1. YSiGeNbO8 (I-4m2): r2SCAN calculated bandgap energy 3.26 eV
2. Ti3CN2 (C2/m): BLYP calculated bandgap energy 0.00 eV
3. cubic SrSnO3 (Pm-3m): PBE (remark: doubtful) calculated bandgap energy 1.11 eV; vs lab value: SrSnO3 (Pnma): optical gap = 3.88 eV (298 K, direct allowed, undoped sample, UV-visible absorption)
4. ordered SnSe0.5S0.5 (P4/mmm): revPBE calculated bandgap energy 0.00 eV
5. CoNiSi4 (P4/mmm), uniaxial [100] strain of -2.25%, laterally clamped: PBE calculated bandgap energy 0.00 eV
6. MgCu2S2Se (P3m1): PBE calculated bandgap energy 0.00 eV
7. α-quartz silica: GW (G₀W₀@PBEsol) calculated bandgap energy 8.83 eV; vs lab value: band gap = 9.0 eV (quartz, approximate)
8. ordered CuInS1.5Se0.5 (C2): LDA calculated bandgap energy 0.00 eV; vs lab value: CuInS1.5Se0.5 (alloy, I-42d): band gap = 1.33 eV (film, 295 K, optical transmission)
9. indium germanate (Fd-3m), biaxially strained by +2.4% in the (001) plane: HSE06@PBE calculated bandgap energy 2.57 eV; vs lab value: unstrained In2Ge2O7 (C2/m): band gap = 4.43 eV
10. niobium nitride (Fm-3m), under 9 GPa: revPBE calculated bandgap energy 0.00 eV; vs lab value: NbN (δ, cubic, Fm-3m) at ambient pressure: band gap = 0 eV (a metal, no gap)
11. Cs4ZnPAs (R3m): PBE calculated bandgap energy 0.79 eV
12. ordered LiTa0.5Nb0.5O3 (R-3), under uniaxial strain of +1.5% in the [1-100] direction: PBEsol calculated bandgap energy 2.63 eV
13. silver chromite (R3m): PBEsol (remark: not the ground state) calculated bandgap energy 0.00 eV; vs lab value: AgCrO2 (R-3m): band gap = 1.68 eV
14. Nb4N (Pm-3m): PBEsol calculated bandgap energy 0.00 eV
15. SiSSe (P3m1), using the GeSSe cell parameters: LDA calculated bandgap energy 0.47 eV
16. ScGe2SbTe5 (P3m1): LDA calculated bandgap energy 0.42 eV